Calculated properties

Q: What does OFR2 give for SnInPd3Ni (P3m1)?
A: The calculated E_gap is 0.0 eV.

Q: What does HSE06 give for InBiSb2O8 (I-4)?
A: The crystal density is 7.619 g cm⁻³, the mean nearest-neighbour (NN) spacing is 1.970 Å, the a is 5.195 Å, the cell parameter along the c axis is 11.23 Å and the average Sb-site bond length (4 nearest neighbors) is 1.904 Å.

Task: estimate the PET-OMat-S (machine-learned potential) result for CaAuSb (P63mc).
Answer: C44 25.51 GPa, polycrystalline Poisson's ratio ν (Hill average) 0.276, longitudinal wave speed c_L in a polycrystal 3.153 km/s, polycrystalline transverse sound velocity 1.754 km/s and Debye temperature (elastic) 197.8 K

Q: What does r²SCAN give for Pt2MoSe4STe (Cm)?
A: The DOS within ~0.2 eV of E_F is 0.319 states/eV per atom.

Q: What does HSE06+D3 give for C3H3N7S3 (P-1)?
A: The a is 5.098 Å, the b-axis lattice constant is 9.654 Å, the cell parameter along the c axis is 10.34 Å, the crystal density is 1.697 g cm⁻³, the mean nearest-neighbour (NN) spacing is 1.292 Å and the smallest first-neighbour distance of hydrogen is 1.028 Å.

Task: estimate the PBEsol result for B-type gadolinium(III) oxide.
Answer: a 14.00 Å, b-axis lattice constant 3.543 Å, cell parameter along the c axis 8.694 Å, crystal density 8.505 g cm⁻³, mean nearest-neighbour (NN) spacing 2.260 Å and angle β between the conventional lattice vectors a and c 100.0 °
In experiments on Gd2O3 (C2/m), a = 14.06, b = 3.572, c = 8.75 Å (powder X-ray diffraction, on the paper's own axes) and the density is 8.298 g/cm³ (monoclinic).

Q: What does r2SCAN-L give for MgAu4As2 (P42/mnm)?
A: The DOS within ~0.4 eV of E_F is 0.208 states/eV per atom.

Task: estimate the LDA result for plumbous oxide (PbO) (P6_3mc).
Answer: volume 20 A^3/atom
Measurements on PbO (P4/nmm) find a volume of 19.88 Å³/atom (300 K, diffraction).

Task: estimate the MACE-MPA-0 (machine-learned potential) result for ordered In0.25Al0.75Sb0.75As0.25 (P3m1).
Answer: C44 20.32 GPa, polycrystalline Poisson's ratio ν (Hill average) 0.300, empirical Vickers hardness estimate 3.426 GPa, longitudinal wave speed c_L in a polycrystal 4.223 km/s, polycrystalline transverse sound velocity 2.256 km/s and Debye temperature (elastic) 242.5 K

Q: What does HSE06 give for Ni4BPb (P4/mmm)?
A: The volume is 13 A^3/atom.

Task: estimate the r2SCAN+D3(BJ) result for Re3S3Se2Te (Cm).
Answer: average Re-site bond length (6 nearest neighbors) 2.491 Å

Task: estimate the PBEsol result for Mo4W3 (Fmm2) (under an applied pressure of 2 GPa).
Answer: volume 15 A^3/atom

Task: estimate the PBEsol result for CaBa2SeO6 (Fm-3m) (remark: doubtful).
Answer: hole conductivity effective mass (directional harmonic mean) 1.620 m_0

Task: estimate the HSE06 result for TiCr2 (Fd-3m) (remark: doubtful: the k-mesh, or the interpolation on it, may be too coarse).
Answer: DOS within ~0.2 eV of E_F 0.334 states/eV per atom

Task: estimate the MACE-MPA-0 (machine-learned potential) result for Sr2Co3O5 (Immm).
Answer: G_VRH 48.97 GPa, Hill-averaged Young's modulus 124.0 GPa, polycrystalline Poisson's ratio ν (Hill average) 0.267, longitudinal wave speed c_L in a polycrystal 5.329 km/s, polycrystalline transverse sound velocity 3.007 km/s and Debye temperature (elastic) 420.9 K

Q: What does LDA (VWN) give for Al6CuPt (P4/mmm) (under an applied pressure of 12 GPa)?
A: The DOS within ~0.2 eV of E_F is 0.345 states/eV per atom.

Task: estimate the PBEsol+SOC result for Ni4PtCo2Mn (P4/mmm).
Answer: DOS within ~0.2 eV of E_F 1.388 states/eV per atom, maximum atom-resolved spin moment 2.892 μB and largest magnitude of the atomic orbital moment μ_L 0.087 μB

Task: estimate the GLLB-SC result for 4H-zinc(II) sulfide (+3.6% [0001]/[1-100] shear strain).
Answer: electron effective mass 0.20 m_0
When unstrained ZnS (phase not stated) is measured, the electron mass is 0.28 m_e (at Γ).

Task: estimate the PET-OMat-S (machine-learned potential) result for Fe5Ge (P-3m1).
Answer: formation energy -0.1 eV/atom

Task: estimate the PBEsol result for AlCu3Ti2 (Cmmm).
Answer: longitudinal wave speed c_L in a polycrystal 5.693 km/s, polycrystalline transverse sound velocity 2.755 km/s and Debye temperature (elastic) 386.1 K

Task: estimate the r²SCAN result for ZnCuPdSr (R3m) (constrained to the SrNiCuZn lattice).
Answer: DOS within ~0.2 eV of E_F 0.357 states/eV per atom and average Fermi velocity 6.866 10⁵ m/s

Task: estimate the r²SCAN result for Al3CuIr3 (R3m) (constrained to the Ni3CuAl3 lattice).
Answer: mean nearest-neighbour (NN) spacing 2.482 Å and average Ir-site bond length (12 nearest neighbors) 2.641 Å

Q: What does PBE+U give for Ga3OsEu (Pm-3m)?
A: The net magnetization is 0.5 μB/atom.

Task: estimate the MS0 result for GaZn5Mn2 (Pbam) (remark: doubtful: it includes the strain energy of another functional's geometry).
Answer: formation energy -0.1 eV/atom